La3Ti2AlO9 [P4/mmm], (100)-plane biaxial strain: +1%
functional: LDA
density of states within about 0.4 eV of the Fermi level: 0.264 states/eV per atom

Al3GaO6 [R3]
functional: HSE06@PBE
calculated smallest direct gap: 6.710 eV
expt.: Al3GaO6 (alloy, R-3c): band gap = 7.88 eV (film, XPS energy-loss onset)

ordered Sc0.5Ga0.5N [P3m1], (11-20)-plane biaxial strain: +3%
functional: LDA
mean electron mass: 0.20 electron masses

Ta2NbCN2 [Pm]
functional: PBEsol
volume: 11.5 Å³ per atom

fcc copper
functional: PBEsol
density of states within about 0.2 eV of the Fermi level: 0.296 states/eV per atom
mean Fermi velocity: 10.98 10⁵ m/s
melting point: 1404 K
expt.: melting point = 1083 °C (fcc, in vacuum)

Sn4SeTe3 [P4/mmm], -4.5% biaxial strain in the (001) plane
functional: r2SCAN
energy relative to the unstrained cell: 61.74 meV/atom
mean in-plane stress, positive in tension: -8.074 GPa

L12 La3In
functional: PET-OMat-S (machine-learned potential)
remark: without LO-TO splitting
top optical phonon: 97 cm⁻¹

FeCo2Pd [P4mm], (110)-plane biaxial strain: +1.2%
functional: PET-OMat-S (machine-learned potential)
energy relative to the unstrained cell: 2.151 meV/atom
mean in-plane stress, positive in tension: 2.248 GPa

ordered Ga1.5Al0.5O3 [Cm]
functional: PBEsol
volume: 10.3 Å³ per atom

LaNiO3 [R-3c]
functional: revPBE
calculated band gap: 0.00 eV
expt.: band gap = 0 eV (a metal, no gap)

Ba3S2Se [P-6m2]
functional: PBEsol
bulk modulus: 43 GPa

EuSrAsI [R3m], sheared by +2.25% between the [1-100] and [0001] axes
functional: PBEsol
largest spin moment on one atom: 6.600 μB
energy relative to the unstrained cell: 1.283 meV/atom
shear stress: 0.567 GPa

GeS, sheet, on the lattice of GeSe
functional: WC
hole mass (harmonic mean over directions): 1.117 m_e

ordered HgS0.5Te0.5 [R3m], under uniaxial strain of -0.75% in the [11-20] direction
functional: LDA
volume: 28.8 Å³ per atom

ZnGeO2 [P4mm]
functional: PBEsol
calculated smallest direct gap: 2.179 eV

CoNi2Si6 [Immm]
functional: PBEsol
density of states within about 0.2 eV of the Fermi level: 0.147 states/eV per atom

ScSbSe2Te, nanosheet
functional: PBE
remark: doubtful
electron affinity: 4.71 eV

Hf2Zr4CN5 [P3m1]
functional: PBEsol
energy of formation: -1.83 eV per atom

FePtNi2 [Pmmm], (001) in-plane biaxial strain of +1.6%, no out-of-plane cell relaxation
functional: PBEsol
density of states within about 0.2 eV of the Fermi level: 1.133 states/eV per atom
mean Fermi velocity: 2.532 10⁵ m/s
spin polarisation near the Fermi level: -59.43 %
largest spin moment on one atom: 2.873 μB
mean in-plane stress, positive in tension: 7.522 GPa

HfC [P63mc], -0.5% biaxial strain in the (0001) plane
functional: PBE
lowest optical phonon at the zone centre (negative if imaginary): 68.99 cm⁻¹

LiMg14BiO16 [P4/mmm]
functional: PET-OMat-S (machine-learned potential)
volume: 10.3 Å³ per atom

K2NaCl3 [P-3m1], (0001)-plane biaxial strain: +1.2%
functional: SevenNet-l3i5 (machine-learned potential)
energy relative to the unstrained cell: 0.749 meV/atom
mean in-plane stress, positive in tension: 0.340 GPa

Hf5Zr2N7 [C2/m]
functional: PBE
lattice constant a: 14.05 Å
lattice constant b: 3.222 Å
lattice constant c: 7.898 Å
density: 11.74 g/cm³
mean distance to the nearest neighbour: 2.264 Å
β of the conventional cell: 111.9 °

PbAl2B2O7 [R32]
functional: r2SCAN+rVV10
volume: 14.0 Å³ per atom